Calculated properties

Task: estimate the DD-r²SCANH result for Zn3BeSeTe3 (space group Cm, no. 8).
Answer: calculated widest gap near the Fermi level 2.298 eV and calculated gap between filled and empty levels 2.298 eV

Task: estimate the LDA result for Se(i)^0 in B4 MgSe (36-atom supercell).
Answer: calculated widest gap near the Fermi level 1.632 eV and calculated gap between filled and empty levels 1.632 eV
Experiment gives undoped MgSe (zinc blende, F-43m) a band gap of 4.05 eV (300 K).

Q: What does HSE06+D3(BJ) give for CdHg2S2Se (space group C2)?
A: The calculated widest gap near the Fermi level is 1.712 eV and the calculated gap between filled and empty levels is 1.712 eV.

Q: What does PBEsol give for Cd(Ge) in alpha-quartz GeO2 (x_Cd = 11.1%)?
A: The calculated widest gap near the Fermi level is 2.575 eV and the calculated gap between filled and empty levels is 0.168 eV.
Experimentally, undoped GeO2 (hexagonal, quartz type, P3121) has a band gap of 6.6 eV.

Q: What does r2SCAN give for Mg(Mn) in SnMnF6 (space group P-1, no. 2) (1/4 substitution)?
A: The calculated widest gap near the Fermi level is 2.170 eV and the calculated gap between filled and empty levels is 2.170 eV.

Task: estimate the HSE12 result for ordered Mg0.375Zn0.625O (space group Fmm2, no. 42).
Answer: calculated widest gap near the Fermi level 3.671 eV and calculated gap between filled and empty levels 3.671 eV

Q: What does HSEsol give for GdTl9Te6 (space group I4/m) (remark: doubtful)?
A: The calculated widest gap near the Fermi level is 0.538 eV and the calculated gap between filled and empty levels is 0.538 eV.

Task: estimate the HSE06 result for Se(O) (4-fold site) in Zn4B6O13 (space group I-43m, no. 217) (x_Se = 7.69%).
Answer: calculated widest gap near the Fermi level 6.138 eV and calculated gap between filled and empty levels 6.138 eV
Measurements on undoped Zn4B6O13 (I-43m) find a band gap of 5.71 eV (UV cutoff edge in transmission).

Q: What does r²SCAN+D3(BJ) give for N(O) in NbFrOBr4 (space group C2, no. 5) (1/5 substitution)?
A: The calculated widest gap near the Fermi level is 1.511 eV and the calculated gap between filled and empty levels is 0.494 eV.

Q: What does r²SCAN+D3(BJ) give for Cl substituting for Se (site 2 of 3) in a sheet of Mo2SSe3 (1 in 18)?
A: The calculated widest gap near the Fermi level is 1.461 eV and the calculated gap between filled and empty levels is 0.000 eV.

Task: estimate the CAM-B3LYP result for W2GaCuO8 (space group C2/c, no. 15).
Answer: calculated widest gap near the Fermi level 4.487 eV and calculated gap between filled and empty levels 4.487 eV

Q: What does HSE06+D3(BJ) give for As(Se) (site 1 of 2) in ordered MoS1.5Se0.5 (space group R3m, no. 160) (1/6 substitution) (remark: doubtful: the run may have ended in a false, metastable or unconverged electronic or spin state)?
A: The calculated widest gap near the Fermi level is 0.557 eV, the calculated gap between filled and empty levels is 0.000 eV, the net spin moment of the cell is 0.500 μB and the largest spin moment on one atom is 0.137 μB.
Experimentally, MoS1.5Se0.5 (alloy, P63/mmc) has an optical gap of 1.79 eV (1 layer, photoluminescence).